First-principles data

orthorhombic Mn3Ca2Ba2O9 (Imm2, No. 44)
functional: r2SCAN
energy of formation: -2.63 eV per atom

monoclinic Tl2Ge2Se5 (C2/c, No. 15)
functional: HSEsol
volume: 28.9 Å³ per atom
experiment: volume 29.15 Å³/atom (diffraction)

orthorhombic Fe3O2F4 (Amm2, No. 38)
functional: r²SCAN+U
energy of formation: -2.22 eV per atom

monoclinic FeAg3Cl6 (P2_1/c, No. 14)
functional: r²SCAN+U+rVV10
density: 4.66 g/cm³
energy above competing phases: 7 meV/atom

hexagonal Cu2Ni3Ca (P6/mmm, No. 191)
functional: r2SCAN
density: 6.90 g/cm³
energy above competing phases: 11 meV/atom
cohesive energy: 4.06 eV/atom
states at Fermi level: 0.71 per eV per atom

cubic Pd3Lu(100) surface (Pm-3m, No. 221)
functional: r2SCAN
surface energy: 1.74 J/m²

KBeSb (P-6m2)
functional: r2SCAN
net moment: 0.00 μB per atom

GdBO3 (P21/c)
functional: r2SCAN
density: 6.04 g/cm³
energy above competing phases: 28 meV/atom
cohesive energy: 7.03 eV/atom

orthorhombic Be2KCN3 (Cmcm, No. 63)
functional: r²SCAN+rVV10
volume: 13.4 Å³ per atom

trigonal EuLi2O2 (P-3m1, No. 164)
functional: r2SCAN
energy of formation: -2.31 eV per atom

orthorhombic HfSCl (Pmmn, No. 59)
functional: r²SCAN+rVV10
volume: 21.6 Å³ per atom

triclinic Mn2KO5 (P-1, No. 2)
functional: PBE
volume: 13.7 Å³ per atom